Simulation summary

intermetallic Nb₈CuCd (space group P4mm), spin-orbit: if heavy; linear response in r²SCAN; electron-phonon coupling constant λ: 0.89
cesium tantalum bromide (CsTaBr₆) (space group R3̄); HSE06; calculated Eg (direct): 3.04 eV; calculated fundamental gap including spin–orbit effects: 2.69 eV
CuAlO2 (space group Pna21); Boltzmann equation in r²SCAN; mean relative phonon linewidth at 300 K (BTE, r2SCAN): 11.33 %
zirconium iodide (ZrI₃) (space group Pmmn); r²SCAN+rVV10; calculated EP at the smallest direct gap: 0.01 eV
O₂Si (space group I4̄); r²SCAN; ΔEf: -3.03 eV/atom [measured: O2Si (phase not stated): formation enthalpy = -910.7 kJ/mol (298 K)]
Cu2ZnSiTeSe3 (space group Cm); r²SCAN; net spin moment: 0.00 μB/atom
ceria (CeO₂); HSE06; mean atomic volume: 13.1 Å^3/atom [measured: volume = 13.20 Å³/atom (diffraction)]
strontium tin nitride (SrSnN₂) (space group R3̄m), carriers: electrons; PBEsol, with HSE06's band energies; electron mobility along the highest-mobility axis (full matrix elements): 1000 cm²/Vs; in-plane (basal) mobility of electrons in a uniaxial crystal: 1000 cm²/Vs; electron mobility μe in the [001] direction: 770 cm²/Vs; product of the electron mobility and the 3/2 power of the relative DOS effective mass: 69 cm²/Vs; electron momentum scattering time: 98 fs; absolute value of the Seebeck coefficient S at n = 10¹⁸ cm⁻³ (n-type, same model): 220 μV K⁻¹
calcium manganese boride (CaMnB₄) (space group P4/mmm); r²SCAN; bulk modulus K: 153 GPa
IrBe4Al (space group F-43m), temperature: 300, grain: 20; r²SCAN+rVV10; κL along the highest-κ direction at 300 K (r2SCAN, BTE): 30.30 W m⁻¹ K⁻¹; r2SCAN-BTE orientationally averaged lattice thermal conductivity at 300 K in the isotopically pure limit: 30.42 W m⁻¹ K⁻¹; r2SCAN BTE 4ph share of heat-carrying phonon scattering at T = 300 K: 2.4 %; thermal-conductivity-weighted median phonon mean free path at 300 K from r2SCAN BTE calculations: 122.8 nm; lattice thermal conductivity along the a axis at 300 K from the Boltzmann transport equation with r2SCAN: 30.30 W m⁻¹ K⁻¹; κph(300 K) parallel to b from the Peierls–Boltzmann equation at the r²SCAN level: 30.30 W m⁻¹ K⁻¹
ZnSc8Hf3Zr4N16 (space group R-3m); r²SCAN; reflectance difference between polarizations at 633 nm: 11 points; a* − b*: 51
CsAsO3 (space group Pna21); r²SCAN; net spin moment: 0.00 μB/atom
alpha-AlLiO₂; r²SCAN; ΔEf: -2.98 eV/atom [measured: AlLiO2 (phase not stated): formation enthalpy = -1190 kJ/mol (298 K)]
intermetallic Sm₃Bi₇ (space group Immm); r²SCAN+rVV10; ΔEf: -0.69 eV/atom
lanthanum bismuth telluride (LaBiTe₅) (space group Cmcm); r²SCAN+D4; width of the hyperbolic energy window: 0.84 eV; C*: 3; CIE 1976 lightness (L*): 82; color coordinate a*: 0.00; b*: 3; lowest principal plasma energy: 0.13 eV
Ta2MoSi6 (space group C222), gap: HSE06, wavelength: 365, period: 100, width: 30, height: 150; an index that was given by hand (remark: with an index that was given by hand); WGP transmittance at 365 nm: 58 %; film n at 365 nm: 4.02; film extinction coefficient at 365 nm: 2.46